When BaSr2Sc4O9 (R-3m) is calculated with DFT-HSE06, the calculated direct gap Eg,dir is 4.263 eV.
When VAuF6 (No. 148) (+1% uniaxial deformation along [0001]) is calculated with GW (G₀W₀@PBEsol), the calculated direct gap Eg,dir is 2.592 eV.
When C5H13Cl3N2Zn (No. 4) (under 8 GPa pressure) is calculated with DD-PBE0, the calculated direct gap Eg,dir is 8.653 eV.
We ran DD-r2SCANH on NbTaK2O6 (No. 8) (+1% uniaxial deformation along [001]) and found that its calculated direct gap Eg,dir is 4.596 eV.
When In2S2Se (No. 166) is calculated with HSE06+D3, the calculated direct gap Eg,dir is 1.479 eV, the GH is 20.33 GPa, the E_VRH is 51.09 GPa, the elastic stiffness coefficient c11 is 116.8 GPa, the elastic stiffness coefficient c12 is 41.05 GPa and the elastic stiffness coefficient c13 is 11.61 GPa.
When ZrMo2S8 (P-3m1) is calculated with rev-vdW-DF2, the calculated direct gap Eg,dir is 0.612 eV.
We ran DFT-HSE06 on Tl3Bi3Te5Se (Cm) and found that its calculated direct gap Eg,dir is 0.905 eV and its direction-averaged hole mass mh (harmonic mean) is 0.216 m_0.
We ran DFT (LDA) on Pd2GeS6 (C2/m) and found that its calculated direct gap Eg,dir is 0.704 eV.
We ran DFT-HSE06 on InCs2H5 (No. 123) (+1% uniaxial deformation along [110]) and found that its calculated direct gap Eg,dir is 2.910 eV, its direction-averaged hole mass mh (harmonic mean) is 0.795 m_0, its ΔE vs. the undeformed cell is 0.068 meV/atom and its σ (uniaxial, tension positive) is 0.150 GPa.
When phenacite-type Ge3N4 (shear strain of +1.2% between the [1-100] and [11-20] directions) is calculated with DFT-HSE06, the calculated direct gap Eg,dir is 3.834 eV, the ΔE vs. the undeformed cell is 0.441 meV/atom and the shear stress component is 0.961 GPa.
We ran GW (G₀W₀@HSE06) on AlGa3In2As6 (No. 21) ((001) biaxial strain, ε = +1.5%) and found that its calculated direct gap Eg,dir is 1.129 eV.
We ran DFT-HSE06 on Ba2GeO2S2 (No. 11) and found that its calculated direct gap Eg,dir is 4.046 eV.
We ran DFT-HSE06 on BaB2O3F2 (No. 157) (cell parameters taken from PbB2O3F2) and found that its calculated direct gap Eg,dir is 9.809 eV and its direction-averaged hole mass mh (harmonic mean) is 1.810 m_0.
We ran DFT-HSE06 on FrAgSnCl2F4 (C2) and found that its calculated direct gap Eg,dir is 4.376 eV.
When AgK5O2Po (No. 123) is calculated with HISS, the calculated direct gap Eg,dir is 2.773 eV, the direction-averaged hole mass mh (harmonic mean) is 1.034 m_0, the GH is 10.70 GPa, the E_VRH is 27.87 GPa, the elastic stiffness coefficient c11 is 42.03 GPa and the elastic stiffness coefficient c12 is 9.64 GPa.
We ran DFT (LDA) on PF3 (P63) (at 2 GPa) and found that its calculated direct gap Eg,dir is 5.683 eV.
When GaY2ScN4 (No. 65) (cell parameters taken from ScIn2GaN4) is calculated with B1WC, the calculated direct gap Eg,dir is 1.331 eV.
We ran PBEsol+D3 on Ga4BaO7 (No. 31) and found that its calculated direct gap Eg,dir is 2.903 eV.
We ran B3PW91 on CaN6 (No. 70) and found that its calculated direct gap Eg,dir is 5.123 eV.
We ran HSE06+D3 on C8H8OS2 (P-1) and found that its calculated direct gap Eg,dir is 2.915 eV.
We ran DFT-PBEsol on SnBe2GePAs3 (No. 1) (under 0.5 GPa pressure) and found that its calculated direct gap Eg,dir is 0.841 eV.
When Zn2HgCdS4 (No. 121) is calculated with DD-PBE0, the calculated direct gap Eg,dir is 1.883 eV.
We ran DD-r2SCANH on C14H14N4O4 (No. 2) ((001) biaxial strain, ε = +1.5%) and found that its calculated direct gap Eg,dir is 4.914 eV.
When YTaN2O (P21/c) is calculated with DFT (LDA), the calculated direct gap Eg,dir is 1.794 eV. Experiment gives YTaN2O (alloy, Pnma) a band gap of 2.1 eV (diffuse reflectance).